C2H7N3O2 (P-1), -2.4% biaxial strain in the (010) plane | r2SCAN meta-GGA | electron effective mass 3.40 m0
purple plague (AuAl2), +1% isotropic strain within the (111) plane | GGA-PBEsol | atomic volume 18.3 Å^3/atom [experiment: unstrained AuAl2 (Fm-3m): volume 18.00 Å³/atom (diffraction)]
W3VS6Se2 (P3m1), at 2 GPa | rVV10 | net magnetic moment μ 0.07 Bohr magnetons per atom
ZrRhAl5 (P4/mmm) | SOGGA | formation energy -0.61 eV per atom
orthorhombic Fe2PtPdNi4 (Pmm2) | optB88-vdW+SOC | D(E) averaged from about 0.2 eV below to about 0.2 eV above EF 0.895 states/eV per atom | largest local magnetic moment (spin contribution) 2.966 μ_B | maximum absolute site-resolved orbital moment m_orb 0.084 μ_B
tetragonal RuCoCuAl (P4mm) | GGA-PBEsol | lowest optical phonon frequency at Γ (imaginary shown as negative) 180.3 cm⁻¹
1T''-VTe2 (C2/m), +1% isotropic strain within the (010) plane | rev-vdW-DF2 | atomic volume 24.6 Å^3/atom
beta-Sn (I41/amd) | r2SCAN meta-GGA | unit-cell parameter a 5.861 Å | lattice constant c 3.216 Å | calculated density 7.139 g/cm³ | avg. NN distance rNN 3.039 Å | smallest first-neighbour distance of tin 3.039 Å | first-shell Sn bond distance (max.) 3.216 Å [experiment: a = 5.831, c = 3.176 Å (white), density 7.28 g/cm³ (white (β), 298 K)]